Computed values

When BaS (Fm-3m) is measured, the band gap is 3.81 eV (NaCl type, single crystal, 2 K, indirect, X conduction band to Gamma valence band). At the G0W0 and the Bethe-Salpeter equation, for the lowest exciton, which may be dark or indirect level, rock-salt BaS in Fm-3m (on the r2SCAN+rVV10 structure) (remark: estimated for the indirect exciton, with the direct one at 3.72 eV) shows a theoretical optical band gap of 3.58 eV.
At the HSEsol level, the cesium gadolinium zinc telluride CsGdZnTe3 in #63 shows a Gd spin moment of 7.04 Bohr magnetons.
Measurements on AgInSe2 (I-42d) find a volume of 27.00 Å³/atom (diffraction). At the AM05 level, chalcopyrite AgInSe2 in #122 shows a volume per atom of 27.6 A^3/atom.
In experiments on Zr5Sn3 (P63/mcm), the formation enthalpy is -570 kJ/mol. At the HSE06+D3 level, Zr5Sn3 in P63/mcm shows an E_form of -0.77 eV/atom.